DFT results

evGW@r²SCAN run on barium vanadium oxide Ba3V2O8 [#166] finished: calculated band gap = 7.21 eV [experiment: optical gap = 3.57 eV (powder, diffuse reflectance edge)]